Simulation summary

crystal; space group; case; method; remark; result; measured
LiLaS2; R3m; -; DFT-PBEsol; -; hole effective mass m_h* harmonically averaged over directions 0.773 mₑ; -
TaRhIr2; P4/mmm; -; DFT-r2SCAN; -; "elastic stiffness c13 235.5 GPa; elastic stiffness c33 525.5 GPa; elastic stiffness c44 247.9 GPa; Voigt-Reuss-Hill Poisson ratio ν_VRH 0.245; polycrystalline P-wave velocity 5.647 km/s; S-wave velocity of the polycrystalline material 3.283 km/s"; -
Sn8CSi; I-4; -; WC; doubtful: it includes the strain energy of another functional's geometry; formation energy from the elements 0.25 eV atom⁻¹; -
Sr3BN3; P4/mmm; -; DFT-r2SCAN; -; formation energy from the elements -1.11 eV atom⁻¹; -
1T-silicon ditelluride; -; +2% uniaxial deformation along [11-20]; r2SCAN+D3(BJ); -; average transverse strain -0.768 %; -
hexagonal delafossite YCuO2; -; -; DFT-HSE06; -; theoretical direct band gap 4.085 eV; -
YIn4N5; I-4m2; -; optB86b-vdW; doubtful: it includes the strain energy of another functional's geometry; formation energy from the elements -0.33 eV atom⁻¹; -
MgZrTiO5; Cmc21; -; r2SCAN+D3(BJ)-ATM; -; formation energy from the elements -3.40 eV atom⁻¹; -
Hf2RhNi; P4/mmm; -; PET-OMat-S (machine-learned potential); -; "elastic stiffness c44 48.16 GPa; Voigt-Reuss-Hill Poisson ratio ν_VRH 0.437"; -
NaAlSn2O6; R3; -; DFT-HSE06; -; theoretical E_gap 3.78 eV; -
CaPdF6; Fm-3m; +3% (111) biaxial strain, out-of-plane dimension fixed; LC-ωPBE; -; theoretical E_gap 10.06 eV; -
KRbIn2As2O; Cm; -; SevenNet-l3i5+D3(BJ) (machine-learned potential); -; volume per atom 26.4 Å^3/atom; -
HfAuZn2; Fm-3m; -; DFT-PBEsol; -; "total EPC strength λ 1.790; mean free path l_e of conduction electrons at 300 K 1.684 nm"; -
Al4HfTiO10; Amm2; -; DFT-HSE06; -; theoretical E_gap 4.99 eV; -
Mn2AuC; C2/m; -; r2SCAN+rVV10; -; total magnetic moment per atom 1.41 μB per atom; -
silver(I) sulfide; P212121; -; DFT-r2SCAN; -; volume per atom 18.3 Å^3/atom; Ag2S (P21/c): volume = 18.90 Å³/atom (diffraction)